La₃FeO₅ (Cm)
functional: r²SCAN+U
volume: 17.6 Å³ per atom

ScFe₆Be₆ (Immm)
functional: DFT-r2SCAN
volume: 11.0 Å³ per atom

ordered Cs₀.₆Rb₀.₄SCN (Cm)
functional: DFT-r2SCAN
volume: 26.6 Å³ per atom

Cs₂Zn₃N₂S (P-1)
functional: DFT-r2SCAN
volume: 25.2 Å³ per atom

spinel magnesium thioaluminate
functional: DFT-PBE
volume: 19.2 Å³ per atom
experiment: MgAl2S4 (Pnma): volume 19.10 Å³/atom (diffraction)

NaLiAlSb (F-43m)
functional: DFT-HSE06
volume: 22.0 Å³ per atom

BaAu₂SiS₄ (I222)
functional: DFT-HSE06
volume: 25.0 Å³ per atom

GdNi₃Sn₂ (P6/mmm)
functional: DFT-r2SCAN
volume: 17.5 Å³ per atom

Na₂LiGaH₆ (Fm-3m)
functional: DFT-PBEsol
volume: 9.7 Å³ per atom

lithium manganese(III) oxide (LiMnO₂) (Cm)
functional: DFT-r2SCAN
volume: 9.3 Å³ per atom
experiment: LiMnO2 (Pmmn): volume 9.23 Å³/atom (diffraction)

MnNb₃O₆ (Immm)
functional: DFT-PBE
volume: 11.9 Å³ per atom
experiment: volume 11.77 Å³/atom (298 K, diffraction)

Cs₂NaAu₃Bi₂ (R3m)
functional: r²SCAN+rVV10
volume: 33.1 Å³ per atom

CoMnO₂ (Pmn2₁)
functional: r²SCAN+U
volume: 13.2 Å³ per atom

Ba₂Mn₃As₂O₂ (I4/mmm)
functional: DFT-r2SCAN
volume: 19.7 Å³ per atom

RbSbOF₄ (P-1)
functional: DFT-r2SCAN
volume: 18.0 Å³ per atom

GdAgIn6 (Fm-3m)
functional: DFT-r2SCAN
volume: 24.4 Å³ per atom

Co₃FeSe₄S₄ (R3)
functional: DFT-r2SCAN
volume: 15.3 Å³ per atom

AgSiBO₄ (R-3m)
functional: r²SCAN+rVV10
volume: 11.3 Å³ per atom

LuTaOs₂Si (P4/mbm)
functional: DFT-PBE
volume: 16.9 Å³ per atom

NiMnF₆ (R-3)
functional: PBE+U
volume: 12.6 Å³ per atom

Ta₄Rh₅Si₃ (Pm), no spin
functional: DFT-PBE
volume: 15.1 Å³ per atom

Na2O2 (P-62m)
functional: r²SCAN+rVV10
volume: 12.0 Å³ per atom
experiment: volume 12.48 Å³/atom (diffraction)

Bi₁₁Sb (Pm)
functional: r²SCAN+D4
volume: 35.6 Å³ per atom

manganese chromate (MnCrO₄) (P2₁/c)
functional: DFT-HSE06
volume: 9.2 Å³ per atom
experiment: MnCrO4 (Cmcm): volume 12.84 Å³/atom (298 K, diffraction)

BaCo₃O₆ (Cmcm)
functional: DFT-r2SCAN
volume: 12.6 Å³ per atom

Fe3Co4Al (R-3m)
functional: DFT-r2SCAN
volume: 11.4 Å³ per atom

RbCdGeAs2 (P-1)
functional: r²SCAN+rVV10
volume: 27.3 Å³ per atom
experiment: volume 27.30 Å³/atom (173 K, diffraction)

FeBrF (P21/c)
functional: r²SCAN+rVV10
volume: 19.0 Å³ per atom

Gd₄PdTe₄ (R3m)
functional: DFT-r2SCAN
volume: 28.6 Å³ per atom

Cs₂AgBi (Cmcm)
functional: HSEsol
volume: 42.5 Å³ per atom

HfCr₆Be₆ (Immm)
functional: DFT-r2SCAN
volume: 11.6 Å³ per atom

TiMn₂ (P6₃/mmc)
functional: DFT-PBEsol
volume: 12.2 Å³ per atom
experiment: volume 13.27 Å³/atom (diffraction)